DFT results

Calculations on S2 Sn1 Te2 W1 in P-6m2, no. 187 with DFT-HSE06 (remark: doubtful: it includes the strain energy of another functional's geometry) yield a formation energy from the elements of -0.12 eV atom⁻¹.

Calculations on Li1 P1 Ru1 Ti1 in F-43m, no. 216 with DFT-PBEsol yield an electron effective mass m* of 0.64 m₀.

With LAK, we obtain for O1 Te1 Zr1 in P4/nmm, no. 129 an average volume per atom of 21.6 Å^3/atom.

Calculations on Cu4 Si1 in I4/m, no. 87 with DFT-r2SCAN yield a N(E) within ~0.2 eV of E_F of 0.245 states/eV per atom.

With DFT-HSE06, we obtain for Ag2 La1 Pd4 in I4/mmm, no. 139 (remark: doubtful: it includes the strain energy of another functional's geometry) a formation energy from the elements of -0.56 eV atom⁻¹.

With DFT-PBEsol, we obtain for Ca1 F6 K2 Na1 in Fm-3m, no. 225 (at 6 GPa) an average volume per atom of 14.8 Å^3/atom.

Calculations on Fr2 H6 K3 Rb1 in Cm, no. 8 with r2SCAN+rVV10 yield a formation energy from the elements of -0.26 eV atom⁻¹.

With DFT-r2SCAN, we obtain for RaCd2As2 in P-3m1 an electron effective mass m* of 0.05 m₀.

With rVV10, we obtain for Nb1 Ni1 Te1 in P3m1, no. 156 a C13 of 86.46 GPa, a C33 of 83.94 GPa, a C44 of 28.94 GPa, a Poisson's ratio from the Hill-averaged bulk and shear moduli of 0.381, a longitudinal sound speed in the polycrystalline material of 3.989 km/s and an aggregate shear-wave velocity V_S of 1.751 km/s.

Calculations on Br1 Cl2 H1 Na4 in P2/m, no. 10 with DFT-r2SCAN yield an electron effective mass m* of 0.57 m₀.

Calculations on Ge2 Mg1 Sc1 in P4/mmm, no. 123 with HISS (remark: doubtful) yield an average electron speed at the Fermi level of 8.367 10⁵ m/s.

With DFT-r2SCAN, we obtain for S1 Se2 Te1 Zn4 in I-42m, no. 121 (-2% uniaxial strain along [001]) a cell length a of 5.753 Å, a c-axis lattice parameter of 11.17 Å, a mass density of 5.203 g/cm³, a mean nearest-neighbour (NN) spacing of 2.408 Å, a smallest first-neighbour distance of tellurium of 2.609 Å and a largest Te–ligand distance in the first coordination shell of 2.609 Å.

With r2SCAN+SOC, we obtain for Al1 Li1 Rh2 in Fm-3m, no. 225 (on the lattice of MnRh2Al) a N(E) within ~0.2 eV of E_F of 0.649 states/eV per atom.

Calculations on As1 Ga6 P4 Sb1 in P3m1, no. 156 with DFT-PBEsol (remark: without LO-TO splitting) yield a top zone-centre optical mode of 364 cm-1.

With PET-OMAD-S (machine-learned potential), we obtain for Cu3 Na1 Se2 in P-3m1, no. 164 (remark: without LO-TO splitting) a top zone-centre optical mode of 346 cm-1.

With DFT (LDA), we obtain for Pb1 S2 in R-3m, no. 166 a N(E) within ~0.2 eV of E_F of 0.519 states/eV per atom.

Calculations on Mg3ZnCd in Imm2 with HSEsol (remark: without LO-TO splitting) yield a top zone-centre optical mode of 283 cm-1.

With DFT-r2SCAN, we obtain for O6 Ru1 Sr2 Ti1 in I4/m, no. 87 (at 20 GPa) a cell length a of 5.356 Å, a c-axis lattice parameter of 7.661 Å, a mass density of 6.349 g/cm³, a mean nearest-neighbour (NN) spacing of 2.027 Å, a smallest first-neighbour distance of titanium of 1.894 Å and a largest Ti–ligand distance in the first coordination shell of 1.902 Å.

With optB88-vdW, we obtain for Al3 Cu1 Ir1 in I4mm, no. 107 a formation energy from the elements of -0.41 eV atom⁻¹.

With GW (G0W0@HSE06), we obtain for Sr1 Te1 in Pm-3m, no. 221 (on the lattice of BaTe) a calculated min. direct gap of 1.768 eV. Experimentally, unstrained Sr1 Te1 (Fm-3m) has a smallest direct gap of 3.6 eV (optical spectroscopy).

Calculations on Nb2 Ru1 in P-3m1, no. 164 (at 2 GPa) with DFT (LDA) yield an average volume per atom of 15.8 Å^3/atom.

With DFT-r2SCAN, we obtain for O1 Y4 in Pm-3m, no. 221 (remark: without LO-TO splitting) a top zone-centre optical mode of 245 cm-1.

Calculations on Ge1 Ni7 in Fm-3m, no. 225 (+1.2% biaxial strain in the (001) plane) with DFT-PBEsol yield an average volume per atom of 10.8 Å^3/atom.

Calculations on Al2 Ga1 In2 P3 Sb2 in Cm, no. 8 with DFT-HSE06 yield a mean Ga–neighbor distance (4 nearest neighbors) of 2.561 Å and a mean In–neighbor distance (4 nearest neighbors) of 2.643 Å.

With MACE-MPA-0+D3(BJ) (machine-learned potential), we obtain for SrO2 in Cmcm (on the lattice of CaO2) (remark: without LO-TO splitting) a top zone-centre optical mode of 886 cm-1. As measured, unstrained SrO2 (I4/mmm) has a highest zone-centre phonon of 865 cm⁻¹ (powder, Raman).

Calculations on Al1 F1 O4 Si1 Sr1 in C2/c, no. 15 with DFT-r2SCAN yield a mean clamped-ion dielectric constant of 2.792 and a direction-averaged n(0) of 1.671.

Calculations on Au1 Bi3 Ni1 in P21/m, no. 11 (+6.75% shear strain between [010] and [001]) with MACE-MPA-0 (machine-learned potential) yield an E_strain of 5.088 meV atom⁻¹ and a tangential stress of 0.909 GPa.

Calculations on Ag1 Cu1 Ga2 O4 in P-6m2, no. 187 (at 3 GPa) with r2SCAN+D3(BJ) yield a calculated energy gap of 0.68 eV.

With HSE06+D3(BJ), we obtain for 1T-NbTe2 (remark: without LO-TO splitting) a top zone-centre optical mode of 283 cm-1. As measured, NbTe2 (monoclinic distorted 1T, C2/m) has a highest zone-centre phonon of 254.1 cm⁻¹ (Raman spectroscopy).

With PET-MAD-S 1.6 (machine-learned potential), we obtain for Ba2 Ir1 O4 in I4/mmm, no. 139 (-1% biaxial strain in the (110) plane) (remark: without LO-TO splitting) a top zone-centre optical mode of 569 cm-1.

With DFT-r2SCAN, we obtain for BaRhAl6 in P4/mmm a N(E) within ~0.2 eV of E_F of 0.364 states/eV per atom.

Calculations on chalcopyrite CdSiAs2 in I-42d with DFT-PBEsol yield a calculated min. direct gap of 0.602 eV. In experiments on CdSiAs2 (I-42d), the band gap is 1.55 eV (chalcopyrite, at Γ).